## CaMo5O8 in P21/c, monoclinic
HSE results
computed least direct gap: 0.75 eV
density: 6.78 g/cm³

## ordered BiSbTe1.5Se1.5 in R3m, rhombohedral
HSE06+D3 results
computed least direct gap: 0.37 eV
computed band gap with spin-orbit coupling: 0.19 eV
density: 7.40 g/cm³
energy above competing phases: 0 meV/atom

## RaGeO3 in R-3m, rhombohedral
HSE results
computed least direct gap: 3.37 eV

## CaTe (calcium telluride) in F-43m, cubic
HSE results
computed least direct gap: 3.97 eV

## LiCu5I6 in P3m1, trigonal
HSE results
computed least direct gap: 3.10 eV
computed band gap with spin-orbit coupling: 2.81 eV

## CuGa3As2Se2 in P-4m2
HSE results
computed least direct gap: 0.94 eV
density: 5.34 g/cm³
energy above competing phases: 10 meV/atom

## γ-Y2Si2O7 in P21/c
HSE results
computed least direct gap: 6.80 eV
computed band gap with spin-orbit coupling: 6.73 eV

## α-gallium oxide in R-3c, rhombohedral
r2SCANh results
computed least direct gap: 4.83 eV
density: 6.52 g/cm³
energy above competing phases: 18 meV/atom
lab value: smallest direct gap = 5.3 eV (α (corundum)), density = 6.4762 g/cm³ (α (corundum), 297 K, X-ray density)

## SrInIO6 in P-31c, trigonal
HSE results
computed least direct gap: 4.31 eV

## SrLaO2Br in Cmcm
HSE results
computed least direct gap: 4.41 eV

## RbDyO2 in R-3m, rhombohedral
HSE results
remark: 4f levels left out
computed least direct gap: 5.25 eV
computed band gap with spin-orbit coupling: 5.02 eV

## ordered In0.5Ga0.5As0.5P0.5 in R3m, rhombohedral
HSE results
computed least direct gap: 1.19 eV

## AgCuAl2Te4 in I-4, tetragonal
HSE results
computed least direct gap: 2.10 eV
computed band gap with spin-orbit coupling: 1.90 eV
density: 5.23 g/cm³
energy above competing phases: 6 meV/atom

## Sr2MgP2 in Cmc21, orthorhombic
HSEsol results
computed least direct gap: 2.14 eV
computed band gap with spin-orbit coupling: 1.88 eV
density: 3.32 g/cm³
energy above competing phases: -32 meV/atom

## Tl3SbBr6 in P21/c, monoclinic
HSE06+D3 results
computed least direct gap: 2.35 eV
computed band gap with spin-orbit coupling: 1.94 eV
density: 5.70 g/cm³
energy above competing phases: 20 meV/atom

## InSb3S6 in Cmc21
HSE06+D3 results
computed least direct gap: 2.02 eV
density: 4.59 g/cm³
energy above competing phases: 117 meV/atom

## Pb2SnO4 in P42/mbc
HSE results
computed least direct gap: 3.31 eV

## Mg5VN5 in Pbcm, orthorhombic
HSE results
computed least direct gap: 3.03 eV

## Rb2Sn2O3 in R-3m, rhombohedral
HSE results
computed least direct gap: 1.79 eV
density: 4.57 g/cm³
energy above competing phases: -57 meV/atom

## MgBe2As2 in P-3m1, trigonal
HSE results
computed least direct gap: 3.19 eV
density: 4.04 g/cm³
energy above competing phases: -50 meV/atom

## Zn2Te3O8 in C2/c, monoclinic
HSE results
computed least direct gap: 4.83 eV
computed band gap with spin-orbit coupling: 4.80 eV
density: 5.41 g/cm³
energy above competing phases: -11 meV/atom
lab value: band gap = 3.75 eV (single crystal, optical absorption)

## Si(CN2)2 in Pn-3m
HSE results
computed least direct gap: 5.56 eV

## ScInS3 in I41/amd, tetragonal
HSEsol results
computed least direct gap: 2.40 eV
computed band gap with spin-orbit coupling: 2.37 eV
density: 3.74 g/cm³
energy above competing phases: 31 meV/atom

## Sr2CeO4 (distrontium cerate) in Pbam, orthorhombic
HSE results
computed least direct gap: 4.28 eV
computed band gap with spin-orbit coupling: 4.06 eV